At the r2SCAN, against HSE06's band edges level, interstitial Mg in Ca3MgO4 (Cmmm) shows a donor energy level below the bottom of the conduction band of 0.68 eV and a deepest defect level measured from the nearest band edge of 0.83 eV. At the r²SCAN level, the (20-21) surface of sudburyite (PdSb) (P63/mmc) shows a work function φ of 4.6 eV. At the r²SCAN level, CrBO3 (R-3c) shows a calculated density of 4.26 g/cc, an energy relative to competing phases of -35 meV/atom and an energy of cohesion of 6.16 eV per atom. According to RPBE, the (012) surface of Ni3PtSi4 (P21/m) has a H adsorption energy (RPBE) of -0.55 eV, a S adsorption energy (RPBE) of -0.954 eV and a RPBE adsorption energy difference E$_{ads}$(H) − E$_{ads}$(S) of 0.40 eV. At the r²SCAN level, the (100) surface of La2Ni4CuGe3 (P-4m2) (no spin) shows a surface formation energy of 1.4 J/m². At the r2SCAN+rVV10, against HSE06's band edges level, interstitial Na in HgMg$_2$Te$_3$ (#9) shows a donor energy level below the bottom of the conduction band of 0.41 eV, an acceptor level above the VBM of 1.67 eV and a deepest defect level measured from the nearest band edge of 0.41 eV. According to HSE06, SmRbGeSe$_4$ (#19) (remark: 4f levels left out) has a calculated E$_g$ of 2.5 eV. Experimentally, it has a band gap of 2.2 eV. According to r²SCAN, BiSr$_4$O$_6$ (#167) has an enthalpy of formation of -2.5 eV per atom. According to r²SCAN, FeMnB$_2$ (#26) has an area-weighted mean surface energy from the Wulff construction of 2.44 J/m², a surface area fraction of the dominant form on the equilibrium crystal shape of 32 %, a flatness of the equilibrium crystal shape of 1.07, an elongation ratio of the Wulff shape of 1.071, a degree of sphericity of the equilibrium crystal habit of 0.93 and a formation energy at a particle size of 5 nm of -0.206 eV per atom. At the r2SCAN+rVV10 level, TiTl$_2$TeO$_6$ (#146) shows a magnetic moment of 0.0 μB per atom. At the HSE06 level, Na$_2$AsS$_3$ (#14) shows a volume per atom of 26 Å³ per atom. According to r2SCAN+rVV10, AgPSe (Pnma) has a calculated E$_g$ of 0.0 eV. According to r²SCAN, Ga$_2$CaP$_2$ (#194) has a calculated density of 3.83 g/cc, an energy relative to competing phases of -34 meV/atom and an energy of cohesion of 3.72 eV per atom. Experiment gives it a density of 3.853 g/cm³ (hexagonal, single crystal, 200 K, X-ray density). At the a fit to the RPA's screening (on r2SCAN's bands) level, zinc-blende beryllium monosulfide shows a screening wavenumber of 1.33 Å⁻¹. According to r2SCAN+rVV10, the (111) facet of SiBr$_2$Cl$_2$ (silicon dibromide dichloride) (#14) has a surface formation energy of 0.1 J/m². According to r²SCAN, a PtTi$_3$C(010) slab (#74) has a surface formation energy of 2.5 J/m².